Simulation summary

DFT-r2SCAN run on C15 Laves phase TaV₂, +0.8% biaxial strain in the (111) plane finished: average volume per atom = 15 Å³ per atom; vs expt.: unstrained TaV2 (Fd-3m): volume = 15.29 Å³/atom (diffraction)